Calculated properties

crystal, space group, theory, remark, result, expt.
Sr2MnTeO6, "I4/m, #87", r²SCAN+U and HSE06, has imaginary modes, high-frequency dielectric constant 3.84; refractive index (RI) 1.96; birefringence 0.035; below-bandgap Fresnel reflectance 0.105; electronic polarisability 15.1 Å³ per formula unit; highest polar longitudinal optical phonon frequency 722 1/cm, -
V2OF7, "Cm, #8", r²SCAN+U+rVV10 and HSE06, -, high-frequency dielectric constant 2.27; ionic part of the relative permittivity 5.18; refractive index (RI) 1.51; birefringence 0.103; below-bandgap Fresnel reflectance 0.041; electronic polarisability 10.0 Å³ per formula unit, -
K2ZnO2, "Ibam, #72", hybrid DFT (HSE06), -, high-frequency dielectric constant 2.91; refractive index (RI) 1.70; birefringence 0.099; below-bandgap Fresnel reflectance 0.068; electronic polarisability 7.74 Å³ per formula unit, -
Sn2O(SO4), "P-42_1c, #114", DFT (r2SCAN), -, high-frequency dielectric constant 3.51; ionic part of the relative permittivity 13.2; refractive index (RI) 1.87; birefringence 0.010; below-bandgap Fresnel reflectance 0.093; electronic polarisability 14.7 Å³ per formula unit, -
CeSiBO5, "P3_1, #144", r²SCAN+U and HSE06, -, high-frequency dielectric constant 3.19; ionic part of the relative permittivity 7.50; refractive index (RI) 1.79; birefringence 0.012; below-bandgap Fresnel reflectance 0.079; electronic polarisability 9.15 Å³ per formula unit, -
MgHgCd2S4, "I-42m, #121", r²SCAN and r²SCAN+rVV10, -, high-frequency dielectric constant 5.50; ionic part of the relative permittivity 4.53; refractive index (RI) 2.34; birefringence 0.012; below-bandgap Fresnel reflectance 0.162; electronic polarisability 28.0 Å³ per formula unit, -
CoB4O7, "Cmcm, #63", hybrid DFT (HSE06), -, high-frequency dielectric constant 3.17; refractive index (RI) 1.78; birefringence 0.044; below-bandgap Fresnel reflectance 0.079; electronic polarisability 9.10 Å³ per formula unit, -
Sr3(BO3)2, Pnnm, hybrid DFT (HSE06), -, high-frequency dielectric constant 2.72; refractive index (RI) 1.65; birefringence 0.025; below-bandgap Fresnel reflectance 0.060; electronic polarisability 13.9 Å³ per formula unit, -
W2OF8, "P1, #1", r²SCAN+U+rVV10 and HSE06, -, high-frequency dielectric constant 3.03; ionic part of the relative permittivity 3.61; refractive index (RI) 1.74; birefringence 0.512; below-bandgap Fresnel reflectance 0.073; electronic polarisability 14.0 Å³ per formula unit, -
BaTaVO6, "P3, #143", hybrid DFT (HSE06), -, high-frequency dielectric constant 3.94; refractive index (RI) 1.98; birefringence 0.321; below-bandgap Fresnel reflectance 0.109; electronic polarisability 15.7 Å³ per formula unit, -
CrPSeS3, "C2/m, #12", r²SCAN+rVV10 and PBEsol+U, -, high-frequency dielectric constant 7.86; ionic part of the relative permittivity 1.72; refractive index (RI) 2.80; birefringence 0.866; below-bandgap Fresnel reflectance 0.225; electronic polarisability 21.3 Å³ per formula unit, -
Mg2HgZnSe4, "I-42m, #121", r²SCAN and r²SCAN+rVV10, -, high-frequency dielectric constant 5.93; ionic part of the relative permittivity 4.07; refractive index (RI) 2.44; birefringence 0.089; below-bandgap Fresnel reflectance 0.175; electronic polarisability 30.6 Å³ per formula unit, -
Ca2BN2H, "Pnma, #62", DFT (r2SCAN), -, high-frequency dielectric constant 3.90; ionic part of the relative permittivity 6.43; refractive index (RI) 1.98; birefringence 0.169; below-bandgap Fresnel reflectance 0.107; electronic polarisability 9.77 Å³ per formula unit, -
Ge2Ta2O7, "Cmc2_1, #36", hybrid DFT (HSE06), -, high-frequency dielectric constant 4.96; refractive index (RI) 2.23; birefringence 0.050; below-bandgap Fresnel reflectance 0.145; electronic polarisability 19.7 Å³ per formula unit, -
Ba3As2O6, "P-1, #2", DFT (r2SCAN), -, high-frequency dielectric constant 3.55; ionic part of the relative permittivity 10.6; refractive index (RI) 1.88; birefringence 0.029; below-bandgap Fresnel reflectance 0.094; electronic polarisability 22.8 Å³ per formula unit, -
Tb2Co(SO4)2(TeO3)2, "P-1, #2", r²SCAN+U and HSE06, -, high-frequency dielectric constant 3.18; ionic part of the relative permittivity 5.24; refractive index (RI) 1.78; birefringence 0.101; below-bandgap Fresnel reflectance 0.079; electronic polarisability 28.9 Å³ per formula unit, -
AlMoF6, "Fm-3m, #225", r²SCAN+U and HSE06, has imaginary modes, high-frequency dielectric constant 2.04; refractive index (RI) 1.43; birefringence 0.000; below-bandgap Fresnel reflectance 0.031; electronic polarisability 7.06 Å³ per formula unit; highest polar longitudinal optical phonon frequency 747 1/cm, -
Sr2FeO3Br, P4/nmm, r²SCAN+U+rVV10 and HSE06, -, high-frequency dielectric constant 3.98; ionic part of the relative permittivity 9.63; refractive index (RI) 2.00; birefringence 0.072; below-bandgap Fresnel reflectance 0.110; electronic polarisability 13.9 Å³ per formula unit, -
B3 ZnO, -, hybrid DFT (HSE06), -, high-frequency dielectric constant 3.79; refractive index (RI) 1.95; birefringence 0.000; below-bandgap Fresnel reflectance 0.103; electronic polarisability 2.71 Å³ per formula unit, "ZnO (P63mc): electronic permittivity = 3.7 (optical frequencies); ZnO (hexagonal, P63mc): size of the birefringence = 0.016 (at 589 nm); ZnO (wurtzite, P63mc): refractive index = 2.029 (one of two listed values)"
Hf2(CN2)N2, P-3m1, hybrid DFT (HSE06), -, high-frequency dielectric constant 5.60; refractive index (RI) 2.37; birefringence 0.333; below-bandgap Fresnel reflectance 0.165; electronic polarisability 12.4 Å³ per formula unit, -
K2BaCr2O8, R-3m, hybrid DFT (HSE06), -, high-frequency dielectric constant 2.99; refractive index (RI) 1.73; birefringence 0.070; below-bandgap Fresnel reflectance 0.071; electronic polarisability 19.2 Å³ per formula unit, -
α-KYW2O8, -, DFT (r2SCAN), -, high-frequency dielectric constant 4.02; ionic part of the relative permittivity 8.66; refractive index (RI) 2.01; birefringence 0.075; below-bandgap Fresnel reflectance 0.112; electronic polarisability 18.9 Å³ per formula unit, "refractive index = 2.01 (monoclinic I2/c, at 1000 nm, middle principal value)"
Ag2SO3, "P2_1/c, #14", hybrid DFT (HSE06), -, high-frequency dielectric constant 3.82; refractive index (RI) 1.96; birefringence 0.098; below-bandgap Fresnel reflectance 0.104; electronic polarisability 10.2 Å³ per formula unit, -
Ca3MgMnO6, "R-3c, #167", hybrid DFT (HSE06), -, high-frequency dielectric constant 3.98; refractive index (RI) 1.99; birefringence 0.037; below-bandgap Fresnel reflectance 0.110; electronic polarisability 15.1 Å³ per formula unit, -
huntite-type DyAl3(BO3)4, -, hybrid DFT (HSE06), -, high-frequency dielectric constant 3.02; refractive index (RI) 1.74; birefringence 0.073; below-bandgap Fresnel reflectance 0.073; electronic polarisability 17.2 Å³ per formula unit, -
Ba2SrHf2O7, "I4/mmm, #139", hybrid DFT (HSE06), -, high-frequency dielectric constant 3.87; refractive index (RI) 1.97; birefringence 0.009; below-bandgap Fresnel reflectance 0.106; electronic polarisability 21.8 Å³ per formula unit, -
BiMnInO6, P-31c, hybrid DFT (HSE06), -, high-frequency dielectric constant 5.57; refractive index (RI) 2.36; birefringence 0.363; below-bandgap Fresnel reflectance 0.164; electronic polarisability 15.4 Å³ per formula unit, -
AgGaS2, Pna21, hybrid DFT (HSE06), -, high-frequency dielectric constant 5.67; refractive index (RI) 2.38; birefringence 0.048; below-bandgap Fresnel reflectance 0.167; electronic polarisability 12.6 Å³ per formula unit, "AgGaS2 (I-42d): electronic permittivity = 5.7 (optical reflectivity), size of the birefringence = 0.053 (single crystal, negative uniaxial); AgGaS2 (chalcopyrite, I-42d): refractive index = 2.4 (mid-infrared)"
LiHSeO3, "P2_12_12_1, #19", DFT (r2SCAN), -, high-frequency dielectric constant 2.66; ionic part of the relative permittivity 2.88; refractive index (RI) 1.63; birefringence 0.080; below-bandgap Fresnel reflectance 0.057; electronic polarisability 6.28 Å³ per formula unit, -
olivine-type Mg2SnS4, -, hybrid DFT (HSE06), -, high-frequency dielectric constant 4.98; refractive index (RI) 2.23; birefringence 0.181; below-bandgap Fresnel reflectance 0.145; electronic polarisability 20.8 Å³ per formula unit, -
LiMnF4·H2O, "Pnma, #62", hybrid DFT (HSE06), -, high-frequency dielectric constant 2.30; refractive index (RI) 1.52; birefringence 0.036; below-bandgap Fresnel reflectance 0.042; electronic polarisability 6.37 Å³ per formula unit, -
Cs2NaUCl6, "Fm-3m, #225", hybrid DFT (HSE06), -, high-frequency dielectric constant 2.65; refractive index (RI) 1.63; birefringence 0.000; below-bandgap Fresnel reflectance 0.057; electronic polarisability 27.9 Å³ per formula unit, -